Q: What does PET-OMat-S (machine-learned potential) give for ordered Sn0.125Ge0.25Si0.625 in Amm2?
A: The cell volume per atom is 22.9 A^3/atom.

Task: estimate the MACE-MPA-0 (machine-learned potential) result for DyFe2Ge2 in I4/mmm (remark: doubtful: it relaxed to a cell whose proportions differ from the given one's by over 8%).
Answer: cell volume per atom 15.9 A^3/atom
Measurements on DyFe2Ge2 (I4/mmm) find a volume of 16.36 Å³/atom (diffraction).

Q: What does PET-OMat-S (machine-learned potential) give for ordered Sn0.1875Si0.1875Ge0.625 in Imm2?
A: The cell volume per atom is 25.4 A^3/atom.

Task: estimate the SevenNet-0+D3(BJ) (machine-learned potential) result for Hf3S5Se in Cm.
Answer: cell volume per atom 21.8 A^3/atom

Q: What does SevenNet-l3i5 (machine-learned potential) give for BaMoAs2O8 in C2/m?
A: The cell volume per atom is 16.1 A^3/atom.

Task: estimate the r2SCAN+D3(BJ) result for LaBr2Cl in Pm.
Answer: cell volume per atom 29.4 A^3/atom

Task: estimate the DFT (PBEsol) result for ordered Mg0.5Cd0.5S in P3m1.
Answer: cell volume per atom 23.7 A^3/atom

Task: estimate the DFT (r2SCAN) result for ordered Ta2.5Nb1.5CN in Pm.
Answer: cell volume per atom 13.7 A^3/atom

Q: What does DFT (PBEsol) give for ordered In0.2Ga0.8P in Cm?
A: The cell volume per atom is 21.0 A^3/atom.

Task: estimate the r2SCAN+rVV10 result for Al5BN6 in P-62m.
Answer: cell volume per atom 11.8 A^3/atom

Task: estimate the DFT (LDA) result for MgPbSeTe in R3m.
Answer: cell volume per atom 26.6 A^3/atom

Task: estimate the DFT (PBE) result for Mg6AlB3S12 in Pm.
Answer: cell volume per atom 19.2 A^3/atom

Q: What does PBE+D3(BJ) give for BiSbSe3 in Cm?
A: The cell volume per atom is 26.7 A^3/atom.

Q: What does PBE+D3(BJ) give for vulcanite (CuTe) in Pmmn?
A: The cell volume per atom is 21.3 A^3/atom.
Measurements on it find a volume of 22.45 Å³/atom (diffraction).

Task: estimate the DFT (PBE) result for Hf3AlC in Cmcm.
Answer: cell volume per atom 17.4 A^3/atom

Q: What does DFT (PBE) give for LiNCO in Cm?
A: The cell volume per atom is 11.3 A^3/atom.